ordered GaTe0.5Se0.5 (P-3m1), +2.4% (0001) biaxial strain
functional: PBE+D3(BJ)
lowest zone-centre optic mode frequency (negative when imaginary): 12.83 1/cm

rock salt LiCl (Fm-3m), -2% (001) biaxial strain
functional: r²SCAN+D3(BJ)
remark: doubtful; without LO-TO splitting
top zone-centre optical mode: 333 1/cm
expt.: LiCl (Fm-3m): highest zone-centre phonon = 201 cm⁻¹ (film, far-infrared transmission)

MoV3Ti2N6 (P3m1), under 5 GPa
functional: PBE
relative volume variation: -1.571 %

AuInSb2 (P3m1)
functional: LDA
heat of formation: 0.09 eV per atom

ordered Sn0.5Ge0.5 (P6_3/mmc)
functional: PET-MAD-S 1.6 (machine-learned potential)
remark: doubtful: it relaxed to a cell whose proportions differ from the given one's by over 8%
average volume per atom: 24.5 A^3/atom

AgSbV2O6 (R3)
functional: CHGNet 0.3.0 (machine-learned potential)
remark: without LO-TO splitting
top zone-centre optical mode: 641 1/cm

delafossite GaCuO2
functional: r²SCAN
computed minimum direct energy gap: 2.137 eV
expt.: GaCuO2 (Pna21): band gap = 1.47 eV (powder, diffuse reflectance absorption edge)

Tl4VSnF12 (P-3m1)
functional: LDA
maximum site-projected spin moment: 0.753 μB

Ta2ScLaO8 (Cm), -1.5% (001) biaxial strain
functional: PBEsol
unit cell dimension a: 14.73 Å
unit-cell parameter b: 3.830 Å
lattice parameter c: 5.548 Å
crystallographic density Dx: 7.165 g/cc
⟨dNN⟩: 1.968 Å
shortest center-to-vertex distance in the Ta coordination polyhedron: 1.826 Å

Ni4RhMnMg2C2 (I4/mmm)
functional: PBEsol
remark: not the ground state
Fermi-level density of states: 0.586 states/eV per atom
degree of spin polarisation around EF: 8.95 %

ordered NiGe0.5Si0.5 (Pmc2_1), +3% [100] uniaxial strain
functional: r²SCAN
average volume per atom: 12.7 A^3/atom

In2BiSbTe6, two-dimensional crystal, uniaxial Δa/a0 = +2% at fixed transverse dimensions, with a the shortest lattice vector
functional: HSEsol
remark: doubtful: the step to a band edge, which was taken from another method's bands, may not hold here
VBM depth below vacuum: 5.58 eV

Ca2Ge (P6_3/mmc), under 2 GPa
functional: WC
computed bandgap: 0.00 eV

NiCu2O4 (Imma), -1.5% (001) biaxial strain
functional: PBE
average volume per atom: 10.1 A^3/atom

InGaSe2 (P-6m2), +0.8% biaxial strain in the (0001) plane
functional: PET-OMAD-S+D3(BJ) (machine-learned potential)
elastic strain energy: 0.949 meV per atom
mean in-plane normal stress in the tension-positive convention: 0.742 GPa

HfZr3O8 (Pmm2), +3% biaxial strain in the (001) plane, other dimensions held
functional: PBE
average electron effective mass: 0.81 m_e